{"formula": "3R-WS₂", "sg": "R3m, #160", "case": "+2.4% uniaxial strain along [1-100]", "xc": "PET-OMAD-S+D3(BJ) (machine-learned potential)", "lattice thermal conductivity (κxx + κyy + κzz)/3 at 300 K [W/(m·K)]": 110.3, "κL perpendicular to c at 300 K [W/(m·K)]": 162.1, "c-axis phonon thermal conductivity κph at T = 300 K [W/(m·K)]": 6.596, "mean κ_lat of the monoisotopic crystal at T = 300 K [W/(m·K)]": 140.7, "measured": "unstrained WS2 (P63/mmc): thermal conductivity 53 W/(m K) (bilayer), thermal conductivity 124 W/(m K) (in the basal plane, 295 K), thermal conductivity 1.7 W/(m K) (along c, 295 K)"}
{"formula": "Mg₄ZnO₅", "sg": "R3̄m, #166", "case": "+0.8% biaxial strain in the (0001) plane", "xc": "r²SCAN", "lattice thermal conductivity (κxx + κyy + κzz)/3 at 300 K [W/(m·K)]": 13.13, "κL perpendicular to c at 300 K [W/(m·K)]": 15.68, "c-axis phonon thermal conductivity κph at T = 300 K [W/(m·K)]": 8.033, "mean κ_lat of the monoisotopic crystal at T = 300 K [W/(m·K)]": 13.74}